Computed values

Y2ScGaN4 (space group Pmmm) by DFT-r2SCAN (remark: without LO-TO splitting) -> highest zone-center phonon frequency 644 cm⁻¹
InGaN2 (space group R3m) by PBEsol+D3(BJ) -> calculated band gap 0.27 eV [experimental value: In0.5Ga0.5N (alloy, wurtzite, P63mc): band gap 1.75 eV (film, 295 K, optical absorption)]
Nb5Ir (space group Cmmm) by DFT-r2SCAN (remark: without LO-TO splitting) -> highest zone-center phonon frequency 253 cm⁻¹
In3Al2N3As2 (space group R3m) by PET-OMat-S (machine-learned potential) -> lowest optical phonon at the zone centre (negative if imaginary) 30.98 cm⁻¹
NaBi2TaO6 (space group R3) by AM05 -> calculated band gap 3.07 eV
LuRhF6 (space group R-3) by DFT-PBEsol -> calculated band gap 1.91 eV
CdHg6Se5Te2 (space group R3m) by DFT-HSE06 -> volume 31.1 Å³ per atom
Hf6PtAl2 (space group P-62m), (11-20)-plane biaxial strain: -3% by rMS-RPBEl -> volume 19.3 Å³ per atom
InAlS3 (space group C2/m) by MACE-MPA-0+D3(BJ) (machine-learned potential) (remark: without LO-TO splitting) -> highest zone-center phonon frequency 492 cm⁻¹
RbSe3Br (space group R3m) by MACE-MPA-0 (machine-learned potential) -> formation energy -0.42 eV per atom
TaNb2SiC4 (space group P3m1), under 4.5 GPa by DFT-PBEsol -> lowest optical phonon at the zone centre (negative if imaginary) 70.78 cm⁻¹
Ta2PdSi2 (space group Immm) by DFT-PBEsol -> lowest optical phonon at the zone centre (negative if imaginary) 77.58 cm⁻¹
CaPdAg (space group Imma) by optB88-vdW -> density of states within about 0.2 eV of the Fermi level 0.344 states/eV per atom
W2Mo2SiGe7 (space group I4mm) by PET-OMat-S (machine-learned potential) -> volume 15.2 Å³ per atom
AgZnPO4 (space group I-4) by PBEsol+U -> lowest optical phonon at the zone centre (negative if imaginary) 70.82 cm⁻¹, mean electronic relative permittivity 3.154, long-wavelength refractive index (mean over directions) 1.776, birefringence (extraordinary less ordinary index) -0.011
In3AlN3Sb (space group Cm) by DFT-PBEsol (remark: without LO-TO splitting) -> highest zone-center phonon frequency 628 cm⁻¹
Ag2WSe4 (space group I-42m) by RPA@r2SCAN -> formation energy -0.19 eV per atom
Zr2Pt2GeSn (space group R3m) by DFT-HSE06 -> calculated band gap 1.39 eV
CdTiWO6 (space group P312) by DFT-r2SCAN -> lowest optical phonon at the zone centre (negative if imaginary) -109.3 cm⁻¹
CaCuSb (space group P4/nmm) by OFR2 -> density of states within about 0.4 eV of the Fermi level 0.144 states/eV per atom
CaYZn4 (space group Immm) by r2SCAN+SOC -> calculated band gap 0.00 eV
MgAg2GeS4 (space group P-42m) by DFT-PBEsol (remark: doubtful) -> hole mass (harmonic mean over directions) 1.476 m_e
CsScCdF6 (space group P312) by r2SCANh -> calculated smallest direct gap 7.026 eV
Mg2HgO3 (space group P4_2/mmc) by PET-MAD-S 1.6 (machine-learned potential) (remark: without LO-TO splitting) -> highest zone-center phonon frequency 656 cm⁻¹